Calculated properties

VLi₂P₂O₇ [P1̄]; r2SCAN+U; calculated energy band gap 3.33 eV
C₃Se₂Cl₄ [P2₁/m]; HSE06; calculated energy band gap 2.52 eV
YCrO3 [R-3c]; HSE06; calculated energy band gap 4.55 eV
Al₄GaTi [Cmc2₁]; r²SCAN; calculated energy band gap 0.00 eV
BiSn₂Mg [P2₁/m]; HSE06; calculated energy band gap 0.00 eV
YGdO₃ [Pnma]; HSE06; calculated energy band gap 5.71 eV
MgBaTe₂O₇ [Ama2]; HSE06; calculated energy band gap 3.81 eV
La2TiRh4As3 [P-4m2]; r²SCAN; calculated energy band gap 0.00 eV
Sc₄Sb₂PSe [P2/m]; r²SCAN; calculated energy band gap 0.00 eV
Mo₃Mg₄O₁₂ [Pnma]; HSE06; calculated energy band gap 1.62 eV
MnCuAg₂O₄ [P2/m]; HSE06; calculated energy band gap 1.71 eV
Ca3Ru2O7 [P2/c]; HSE06; calculated energy band gap 0.17 eV
CsScSe₂O₆ [Pnma]; HSE06; calculated energy band gap 5.86 eV; vs measured: optical gap 5.2 eV (298 K, UV-vis diffuse reflectance)
Au₃Mg₃Sr [P6₃/m]; r²SCAN; calculated energy band gap 0.00 eV
PaNiCsSe₃ [P2₁/m]; HSE06; calculated energy band gap 1.16 eV
C32H32Br2N4Pd [P-1]; HSE06; calculated energy band gap 3.69 eV
MgSO₃ (magnesium sulfite) [R3̄]; r²SCAN; calculated energy band gap 5.32 eV
PaCrTl₂S₄ [P2/m]; HSE06; calculated energy band gap 0.00 eV
orthorhombic langbeinite-type thallium cadmium sulfate; r²SCAN; calculated energy band gap 5.04 eV
MgSc₂La₅ [I4mm]; r²SCAN; calculated energy band gap 0.00 eV
GaMnNb [Imma]; r²SCAN; calculated energy band gap 0.00 eV
Ce₂O₉As₂ [Cmce]; HSE06; calculated energy band gap 3.81 eV
Fe₂SrP₂ [I4/mmm]; HSE06; calculated energy band gap 0.00 eV; vs measured: band gap 0 eV (a metal, no gap)
CuAg₂O₂ [Immm]; r²SCAN; calculated energy band gap 0.00 eV